Computed values

formula	symmetry	method	result	measured
yellow-phase cesium lead iodide	-	r2SCAN+rVV10	distance to the convex hull 0.0 meV per atom; cohesive energy Ec 2.84 eV/atom; density ρ 5.39 g/cc; ΔHf (incl. SOC) -1.139 eV/atom	formation enthalpy -538.9 kJ/mol, or -1.117 eV/atom (solution calorimetry in DMSO)
K2FeCr2O8·2H2O	P-1	r2SCAN+U	electron effective mass at 5° from the a axis 5.0 m0; effective electron mass at 4° to the c direction 8.7 m0; conduction-band effective mass 4° off the ac-plane normal 18 m0	-
Cs2BaCu2F7	I4/mmm	DFT-r2SCAN	distance to the convex hull 57 meV per atom; cohesive energy Ec 4.16 eV/atom; density ρ 5.37 g/cc	-
HfZrTi	P6_3/mmc	DFT-r2SCAN	Hf 5d orbital occupancy per atom 2.9; occupied Hf 5d band center relative to the Fermi level -1.73 eV; Zr 4d orbital occupancy per atom 3.4; occupied Zr 4d band center relative to the Fermi level -1.56 eV; Ti 3d orbital occupancy per atom 2.9; occupied Ti 3d band center relative to the Fermi level -1.28 eV	-
CaEu(CN2)Cl2	Cm	DFT-r2SCAN	energy separation to the next valence band of the same spin 0.00 eV	-
Ca5Bi3O	I4/mcm	r2SCAN+rVV10	Drude plasma energy ħΩ_p 2.23 eV; rms band velocity at the Fermi level 4.19 ×10⁵ m/s; product of electrical resistivity ρ and carrier mean free path λ 45.7 ×10⁻¹⁶ Ω m²; minimum plasma frequency 0.30 eV; ωp,max 2.72 eV; product of resistivity and electron mean free path along the most favourable axis 30.7 ×10⁻¹⁶ Ω m²	-
NaNp2S3	Immm	DFT-r2SCAN	Np spin moment magnitude (with SOC) 3.62 μB; net spin moment with SOC 8.45 μB per formula unit	-
LaZn4Si3	P4/mmm	DFT-r2SCAN	Si 3p orbital occupancy per atom 3.6; occupied Si 3p band center relative to the Fermi level -3.90 eV	-
CsKZn2Cl6	C2/c	r2SCAN+rVV10 shifted to the HSE06 gap	nc(589 nm) 1.63; refractive index at 589 nm normal to the bc plane 1.65; RI at 589 nm (along b) 1.65	-
NiPd2Sb6	P-31m	DFT-r2SCAN	unscreened Drude plasma energy 3.90 eV; minimum Drude plasma frequency over polarization directions 3.78 eV; position of the lowest plasmon resonance 16.18 eV; negative of the ratio of the real to the imaginary part of the permittivity at 633 nm 0.40; fraction of incident sunlight absorbed by an opaque specimen 33 %; visible light transmittance of a 10 nm film 17 %	-
Cu4Zn5Ga	C2/m	DFT-r2SCAN	unscreened Drude plasma energy 7.08 eV; minimum Drude plasma frequency over polarization directions 5.90 eV; position of the lowest plasmon resonance 13.35 eV; negative of the ratio of the real to the imaginary part of the permittivity at 633 nm 1.2; fraction of incident sunlight absorbed by an opaque specimen 23 %; visible light transmittance of a 10 nm film 24 %	-
ScNiIr	Imma	DFT-r2SCAN	Sc 3d orbital occupancy per atom 1.9; occupied Sc 3d band center relative to the Fermi level -2.61 eV; Ni 3d orbital occupancy per atom 8.8; occupied Ni 3d band center relative to the Fermi level -2.12 eV; Ir 5d orbital occupancy per atom 8.1; occupied Ir 5d band center relative to the Fermi level -3.34 eV	-
NaZnIn(SO4)3	R3c	DFT-r2SCAN	Vzz(Na) -0.85 ×10²¹ V/m²; Na-site field-gradient asymmetry parameter 0.00; size of the Na NMR quadrupolar coupling CQ 2.14 MHz; maximum sodium nuclear quadrupole resonance (NQR) frequency 1.07 MHz; Vzz(Zn) -0.135 ×10²¹ V/m²; Zn-site field-gradient asymmetry parameter 0.00	-
Ta2Nb3Mo2	R-3m	DFT-r2SCAN	minimum niobium–molybdenum bond distance d_min 2.72 Å; minimum tantalum–molybdenum bond distance d_min 2.74 Å	-
TlIn5Se8	C2/m	r2SCAN+rVV10	Tl 6s orbital occupancy per atom 1.9; occupied Tl 6s band centre relative to the VBM -4.67 eV; Tl 6p orbital occupancy per atom 0.8; In 5s orbital occupancy per atom 1.0; occupied In 5s band centre relative to the VBM -5.60 eV; In 5p orbital occupancy per atom 1.6	-
HfZrAuN	Cmcm	DFT-r2SCAN	lightness in the CIE L*a*b* color space 79; colour parameter a* -2; CIE 1976 b* coordinate 8; metric chroma C*ab 8	-